First-principles data

When Lu2CN2O2 (P63/mmc) (on the lattice of In2CN2O2) is calculated with DD-r2SCANH, the theoretical band gap is 6.20 eV. We ran LDA on ordered Zr0.5Ti0.5Se3 (P-1) (lattice parameters set to ZrTiTe6 values) and found that its theoretical band gap is 0.67 eV. When MgCu5 (P-62m) is calculated with HSE06, the density of electronic states g(E) within roughly 0.2 eV on either side of the Fermi level is 0.227 states/eV per atom. We ran HSE06 on LaLuO3 (lanthanum lutetium oxide) (R-3c) and found that its theoretical band gap is 5.74 eV. Experiment gives LaLuO3 (Pnma) an optical gap of 5.6 eV (at an unstated temperature, on a single crystal). We ran GFN1-xTB (tight binding) on Ag5FCl4 (I4/mmm) (+1.2% (001) biaxial strain) and found that its cell volume per atom is 22.3 Å3/atom. When Pb6S2SeTe3 (C2/m) (+0.75% biaxial strain in the (001) plane) is calculated with r2SCAN, the cell volume per atom is 31.3 Å3/atom. When NbNiPd (Pmmn) is calculated with rMS-RPBEl (remark: doubtful: it includes the strain energy of another functional's geometry), the enthalpy of formation is -0.33 eV atom⁻¹. When ordered Zr0.2Ti0.8Se2 (P-3m1) is calculated with HSE06+D3(BJ), the cell volume per atom is 20.9 Å3/atom.